Calculated properties

When Al2BiLaO6 (P42/mcm) is calculated with PET-OMat-S+D3(BJ) (machine-learned potential), the volume is 10.8 Å³ per atom.
We ran DFT-PBE on ordered NiGe0.5Si0.5 (P21/m) and found that its volume is 13.0 Å³ per atom.
When SnGe4Si7 (Cm) is calculated with DFT-PBEsol, the volume is 21.9 Å³ per atom.
When ordered Ga0.5Al0.5As (P3m1) is calculated with PET-OMat-S (machine-learned potential), the volume is 23.7 Å³ per atom.
As measured, Au (Fm-3m) has a volume of 16.96 Å³/atom (diffraction). When body-centered cubic gold is calculated with DFT-PBE, the volume is 18.0 Å³ per atom.
When NbWO5 (Amm2) (+1.2% biaxial strain in the (001) plane) is calculated with SevenNet-0 (machine-learned potential), the volume is 14.5 Å³ per atom.
When Ga2YN3 (Immm) is calculated with DFT (r2SCAN), the volume is 11.3 Å³ per atom.
When Sn2Zr2S7Se (P3m1) (pressure: 2 GPa) is calculated with PBE+D3(BJ), the volume is 21.5 Å³ per atom.
When AlCaLiP2 (Pmmm) is calculated with PET-OMat-S (machine-learned potential), the volume is 23.9 Å³ per atom.
We ran SevenNet-l3i5 (machine-learned potential) on TiSi3O8 (C2) and found that its volume is 17.8 Å³ per atom.
When ordered Hg0.5Zn0.5Se (P3m1) is calculated with optB88-vdW, the volume is 26.9 Å³ per atom.
When LuRbAsI (R3m) (pressure: 2 GPa) is calculated with SCAN, the volume is 31.9 Å³ per atom.
In the lab, TaB2 (P6/mmm) shows a volume of 8.93 Å³/atom (diffraction). When hexagonal tantalum diboride is calculated with SCAN, the volume is 9.0 Å³ per atom.
We ran MACE-MPA-0 (machine-learned potential) on W2MoO9 (Cmmm) (+0.75% uniaxial strain along [001]) and found that its volume is 15.7 Å³ per atom.
Measurements on AlTaO4 (C2/m) find a volume of 11.73 Å³/atom (diffraction). When aluminum orthotantalate (P-4m2) is calculated with PBE+U, the volume is 10.1 Å³ per atom.
We ran MACE-MPA-0+D3(BJ) (machine-learned potential) on Sr2TiMnO6 (Fm-3m) and found that its volume is 11.6 Å³ per atom.